Computed values

| crystal | space group | method | average volume per atom [A^3/atom] | expt. |
|---|---|---|---|---|
| rock-salt BaTe | Fm-3m | SevenNet-l3i5 (machine-learned potential) | 43.9 | volume 42.62 Å³/atom (diffraction) |
| CuMg2GaS4 | I-42m | SevenNet-0 (machine-learned potential) | 21.0 | - |
| VWGe2Si2 | Cmmm | DFT-PBE | 14.2 | - |
| ordered LiSe0.5S0.5 | P63mc | DFT (r2SCAN) | 17.8 | - |